compound, symmetry, system, theory, remark, result, experimental value
MgMo₃Co₄Ge₄, I-42m, "(001) surface, NM calculation", r2SCAN+rVV10, may be polar, γ_surf 2.8 J/m^2, -
Nb5N2, P-1, -, DFT-r2SCAN, -, magnetic moment 0.0 μB per atom, -
Ba₂Fe₃O₆(O₂), I-42m, -, the RPA on the spins' coupling (on r2SCAN+U's orbitals), -, FM stabilisation energy in the random-phase approximation (RPA) -340 meV per magnetic atom; RPA superexchange coupling across one anion -85.1 meV, -
Ni₃Pd₁₁Sb₂, Pmmn, -, DFT-r2SCAN, -, calculated band gap 0.0 eV, -
TiWN3, Cmcm, -, DFT-r2SCAN, -, magnetic moment 0.0 μB per atom, -
copper niobium sulfide, I-4, -, DFT-r2SCAN, -, bulk elastic modulus 45 GPa, -
SbAsS₃, Pnma, -, G0W0@r2SCAN (with r2SCAN's spin-orbit coupling added), -, minimum vertical band gap from one-shot GW with spin-orbit coupling 2.07 eV; calculated G0W0+SOC direct–fundamental gap difference 0.15 eV, -
CsAgCuF5, C2/c, -, r2SCAN+U+rVV10, -, calculated smallest direct gap 1.14 eV, -
WSi₂O₇, C2, -, r2SCAN+rVV10, -, mass density 4.16 g/cc; formation energy ΔEcp relative to the most competing phases 30 meV/atom; E_coh per atom 6.53 eV atom⁻¹, -
HfTe, P4/nmm, -, DFT-r2SCAN, -, atomic volume 26 Å3/atom, -
TcTe₂O₆, Pmmn, -, DFT-r2SCAN, -, atomic volume 14 Å3/atom, -
NiFeHTeO₆, Pc, -, r2SCAN+U, -, bulk elastic modulus 148 GPa, -
Nb₃MnC, Cmcm, -, DFT-PBEsol, -, bulk elastic modulus 239 GPa, -
Zn₂GeN₂, P1, NM calculation, DFT-r2SCAN, -, mass density 6.24 g/cc; E_coh per atom 3.50 eV atom⁻¹; DOS at the Fermi level 0.07 per eV per atom, -
Rb₇K₂Pt₂C₄I₅, P2₁/m, -, r2SCAN+rVV10, -, ΔHf -0.9 eV atom⁻¹, -
HfTi7, Im-3m, -, DFT-r2SCAN, -, atomic volume 18 Å3/atom, -
K₃NaCd₂Bi₂O, Immm, (013) surface, DFT-r2SCAN, -, γ_surf 0.3 J/m^2, -
BaTi2PdAs4, P-1, -, DFT-r2SCAN, -, mass density 6.16 g/cc; formation energy ΔEcp relative to the most competing phases 39 meV/atom; E_coh per atom 4.33 eV atom⁻¹; DOS at the Fermi level 0.35 per eV per atom, -
Rh₃Ge₇, Im-3m, start: HSE06, G0W0@HSE06 with spin-orbit coupling, -, energy margin of the class assignment at the G0W0 level 0.65 eV; signed inversion gap at the G0W0 level (negative when bands are inverted) -0.65 eV; persistent inversion energy in the single-shot GW approximation -0.65 eV, -
Ag₂Sn₂Te₃, P2₁/c, -, HSE06 with spin-orbit coupling, -, calculated band gap 0.0 eV, -
nickel chromite, Imma, -, r2SCAN+U, -, atomic volume 10 Å3/atom, NiCr2O4 (I41/amd): volume 10.07 Å³/atom (diffraction)
BaMgVF₆, P2₁/c, -, r2SCAN+U, -, atomic volume 14 Å3/atom, -
SnRu₂Se₄, P1, -, r2SCAN+rVV10, -, ΔHf -0.4 eV atom⁻¹, -
MgAl₂Te₄, I-4, -, G0W0 with the Wannier-Mott model (from r2SCAN), with the binding by the Wannier-Mott model, calculated optical gap E_opt from G_0W_0 plus the Bethe-Salpeter equation 3.46 eV; lowest G₀W₀-BSE excitation energy at Q = 0 3.46 eV, -
MoMnSb₂, Cm, -, r2SCAN+rVV10, the magnetic order is undecided, magnetic moment 0.9 μB per atom, -
K2Pt3TiI6Cl6, C2/m, start: HSE06, G0W0@HSE06, -, "min. Eg^dir (G0W0, HSE06 start) 2.35 eV; excess of the smallest direct quasiparticle bandgap over the fundamental one in one-shot GW from HSE06 0.05 eV", -
Li11TiP5, Cm, -, DFT-r2SCAN, -, r2SCAN-calculated ε_inf 7.66, -
CuWNO₆, P-1, -, r2SCAN+rVV10, -, calculated band gap 0.8 eV, -
B₂₂C₇, P1, -, DFT-r2SCAN, -, magnetic moment 0.0 μB per atom, -
Cr2GeTe3, P21/m, -, r2SCAN+rVV10, -, atomic volume 25 Å3/atom, -
CuCo(SCN)4, P2/m, -, DFT-HSE06, -, calculated band gap 1.0 eV, -
Ca₆La₂NiMn₃Ge₄O₂₄, R-3, transition: Curie, "r2SCAN fit to orders, Monte Carlo", -, Curie temperature from energy mapping 72 K, -